{"formula": "PdPt2TiSi4", "sg": "Pm, No. 6", "case": "-4.5% biaxial strain in the (001) plane", "xc": "AM05", "density of states within about 0.2 eV of the Fermi level [states/eV per atom]": 0.571}
{"formula": "GaBiO3", "sg": "C2/m, No. 12", "case": "+0.8% uniaxial strain along [001]", "xc": "PBE+D4", "calculated smallest direct gap [eV]": 1.751}
{"formula": "glaserite-type NaK3Se2O8", "sg": "P-3m1, No. 164", "case": "-1.5% uniaxial strain along [1-100]", "xc": "DFT-r2SCAN", "lattice constant a [Å]": 5.782, "lattice constant c [Å]": 7.490, "density [g/cm³]": 3.231, "mean distance to the nearest neighbour [Å]": 1.911, "shortest distance from Na to its first shell of neighbours [Å]": 2.320, "longest distance from Na to its first shell of neighbours [Å]": 2.360, "observed": "unstrained NaK3Se2O8 (P-3m1): a = 5.906, c = 7.552 Å (diffraction)"}
{"formula": "LaBiSc2O6", "sg": "P-3m1", "xc": "DFT-PBEsol", "hole mass (harmonic mean over directions) [m_e]": 1.557}
{"formula": "TaHfSe4", "case": "ultrathin sheet, +2% biaxial strain in its plane", "xc": "DFT-PBE", "mean distance to the nearest neighbour [Å]": 2.643, "height between the outermost atoms [Å]": 3.202, "shortest distance from Se to its first shell of neighbours [Å]": 2.629, "longest distance from Se to its first shell of neighbours [Å]": 2.694}
{"formula": "Mg3PAs", "sg": "Cmme, No. 67", "case": "-1.2% uniaxial strain along [001]", "xc": "DFT-PBEsol", "lattice constant a [Å]": 8.488, "lattice constant b [Å]": 8.732, "lattice constant c [Å]": 5.997, "density [g/cm³]": 2.672, "mean distance to the nearest neighbour [Å]": 2.600, "shortest distance from Mg to its first shell of neighbours [Å]": 2.579}
{"formula": "MnCdCl4", "case": "ultrathin sheet", "xc": "PBEsol+U", "net magnetic moment [μB per atom]": 0.8}
{"formula": "VWS2Se2", "sg": "P3m1, No. 156", "xc": "PBE+D3(BJ)", "net magnetic moment [μB per atom]": 0.1}